formula  space group  case  method  remark  result  experimental value
ordered Ge0.5Si0.5O2  Cmmm  +2% uniaxial strain along [001]  PBEsol  -  lowest ω_opt(Γ) (< 0 if imaginary) 182.2 cm-1  -
SiC  Imm2  -  PBE  -  V/N 10.8 Å³ per atom  SiC (27-layer polytype, R3m): volume 10.34 Å³/atom (diffraction)
TiSnSe4  -  two-dimensional (2D) nanosheet, +0.75% biaxial strain in its plane  PBE  doubtful  density of states within about 0.2 eV of the Fermi energy 0.226 states/eV per atom  -
Ti  P6/mmm  -  PBEsol  -  lowest ω_opt(Γ) (< 0 if imaginary) 136.6 cm-1  -